DFT results

Compound & Symmetry & Theory & Remark & Result & observed \\
\hline
monoclinic NbGdSiN4 & #9 & r2SCAN & - & largest atomic moment 6.86 μB; magnetisation 0.00 T; lead of parallel spins over the best other order -2 meV per magnetic atom & - \\
orthorhombic Bi3V & #62 & r²SCAN+rVV10 & - & largest atomic moment 1.79 μB; magnetisation 0.00 T; size of the spin polarisation at Fermi level 0.00 %; lead of parallel spins over the best other order -182 meV per magnetic atom & - \\
tetragonal GeRu2O5 & #141 & r2SCAN & the magnetic order is undecided & largest atomic moment 0.66 μB; magnetisation 0.24 T; size of the spin polarisation at Fermi level 100 %; lead of parallel spins over the best other order 2 meV per magnetic atom & - \\
monoclinic InScBa3N4 & #15 & r2SCAN & - & largest atomic moment 0.22 μB; magnetisation 0.00 T; size of the spin polarisation at Fermi level 0.00 %; lead of parallel spins over the best other order -30.1 meV per magnetic atom & - \\
tetragonal Ta2CrMnN2 & #99 & r2SCAN & the magnetic order is undecided & largest atomic moment 3.21 μB; magnetisation 0.00 T; size of the spin polarisation at Fermi level 0.00 % & - \\
Co3Pt & P-6m2 & r2SCAN & - & largest atomic moment 2.03 μB; magnetisation 1.41 T; size of the spin polarisation at Fermi level 62 %; lead of parallel spins over the best other order 51 meV per magnetic atom & Co3Pt (phase not stated): saturation magnetisation 1.382 T \\
rhombohedral Tc2CrLiO6 & #146 & r²SCAN+U & - & largest atomic moment 2.41 μB; magnetisation 0.34 T; lead of parallel spins over the best other order -141 meV per magnetic atom & - \\
monoclinic Fe2Bi2O5 & #9 & r²SCAN+U+rVV10 & - & largest atomic moment 3.40 μB; magnetisation 0.00 T; lead of parallel spins over the best other order -43 meV per magnetic atom & - \\
triclinic AgBa2C & #2 & r2SCAN & - & largest atomic moment 0.02 μB; magnetisation 0.00 T; size of the spin polarisation at Fermi level 0.00 % & - \\
rhombohedral ReCr2NiO6 & #148 & r²SCAN+U & - & largest atomic moment 2.39 μB; magnetisation 0.53 T; lead of parallel spins over the best other order -115 meV per magnetic atom & - \\
monoclinic CrFeCuAgO4 & #10 & r²SCAN+U & the magnetic order is undecided & largest atomic moment 3.98 μB; magnetisation 0.25 T; lead of parallel spins over the best other order -20 meV per magnetic atom & - \\
rhombohedral V3Ca4O7 & #148 & r²SCAN+U & - & largest atomic moment 2.23 μB; magnetisation 0.00 T; lead of parallel spins over the best other order -112 meV per magnetic atom & - \\
triclinic CoSr5P4 & #1 & r2SCAN & the magnetic order is undecided & largest atomic moment 0.79 μB; magnetisation 0.03 T; size of the spin polarisation at Fermi level 40 %; lead of parallel spins over the best other order 0.0 meV per magnetic atom & - \\
monoclinic Zn2Cu3O5 & #3 & r2SCAN & - & largest atomic moment 0.60 μB; magnetisation 0.03 T; lead of parallel spins over the best other order -54 meV per magnetic atom & - \\
tetragonal FeO (iron(II) oxide) & #131 & r²SCAN+U & - & largest atomic moment 3.40 μB; magnetisation 0.00 T; lead of parallel spins over the best other order -74.9 meV per magnetic atom & FeO (Fm-3m): ordered moment 4.03 μB (for Fe, for the composition Fe₀.₉₉O, at 8 K, by neutron diffraction, on a powder) \\
rhombohedral FeSeF7 & #166 & r²SCAN+U+rVV10 & - & largest atomic moment 3.80 μB; magnetisation 0.00 T; lead of parallel spins over the best other order -1 meV per magnetic atom & - \\